Calculations on ordered Zn₀.₅Cd₀.₅CO₃ (space group R3̄) with mBJ yield a harmonic average of the effective mass of holes over crystal directions of 1.984 mₑ.
Calculations on Al substituting for Si in stishovite (SiO2) (space group P42/mnm) (12.5% Al) with PBE yield a lattice constant a of 4.259 angstrom, a cell parameter along the c axis of 2.712 angstrom, an average distance from the dopant site to its 6 nearest neighbors of 1.875 angstrom and a change in cell volume per atom of 1.776 %.
With PW91, we obtain for Ba₂SrZr₂SnO₉ (space group Cmmm) (remark: doubtful: it includes the strain energy of another functional's geometry) a mixing enthalpy with respect to Cmmm Ba₃Zr₂SnO₉ and Cmmm Sr₃Zr₂SnO₉ of 0.158 meV per atom.
With PBE+D3(BJ), we obtain for antimony substituting for bismuth (site 6 of 8) in ordered Bi₂Te₀.₂₅Se₀.₇₅ (space group P3m1) (1 of 32 replaced) a substitutional energy of -0.04 eV.
With rev-vdW-DF2, we obtain for ordered Si₀.₅Ge₀.₅ (space group Iba2) (remark: doubtful: it includes the strain energy of another functional's geometry) an E_f of 0.18 eV atom⁻¹.
With PBE+D3(BJ), we obtain for ordered Hf₀.₅Ti₀.₅Br₂.₅Cl₁.₅ (space group P1) an average volume per atom of 29.2 Å³ per atom.
Calculations on Ni (111) (t_film = 8.0 Å) with PBE yield a calculated electronic band gap of 0.00 eV. Experiment gives bulk Ni (Fm-3m) a band gap of 0 eV (a metal, no gap).
With PBE+D3(BJ), we obtain for Hf₂ZrSe₆ (space group C2/m) an average interlayer distance d of 6.070 angstrom.
Calculations on a neutral selenium antisite on the sulfur site (site 5 of 5) in ordered MoS₁.₂₅Se₀.₂₅Te₀.₅ (space group P3m1) (36-atom simulation cell) with PBE+D3(BJ) yield a calculated gap between the highest occupied and lowest unoccupied levels of 0.000 eV.
Calculations on Ti₃F₆Br₅Cl (space group C2) with PET-MAD-S 1.6+D3(BJ) (machine-learned potential) yield an E_f of -2.59 eV atom⁻¹.
With LDA, we obtain for antimony substituting for tin in VSnS₄ (space group P2/m) (1 of 4 replaced) (remark: not the ground state) a DOS within ~0.4 eV of EF of 0.530 states/eV per atom, a total spin magnetic moment of the cell of 0.009 μB and a highest spin moment of any atom of 0.666 μB.
With LDA, we obtain for a sheet of PtSSe (space group P2₁/m) (N = 2 layers) an E_vac − E_VBM of 5.35 eV.
With HSE06@PBE, we obtain for hexagonal GaP a calculated electronic band gap of 2.05 eV. As measured, GaP (P63mc) has a band gap of 2.19 eV (nanostructure, film, 10 K, photoluminescence excitation).
With PBEsol, we obtain for the (100) surface of ZrO2 (space group P42/nmc) (5.4 Å film) a surface energy σ of 1.76 J m-2. Experimentally, ZrO2 (tetragonal, P42/nmc) has a mean surface energy of 0.9 J/m² (nanostructure, surface enthalpy, nanocrystalline samples, area from XRD crystallite size, oxide melt solution calorimetry).
Calculations on SrAl₂Ga₂ (space group I4/mmm) with PET-OMat-S (machine-learned potential) yield an average volume per atom of 21.4 Å³ per atom.
With HSE06, we obtain for Pb substituting for P (site 1 of 2) in a sheet of AgP2BiS6 (1 in 6) (remark: doubtful) a total spin magnetic moment of the cell of 1 μB.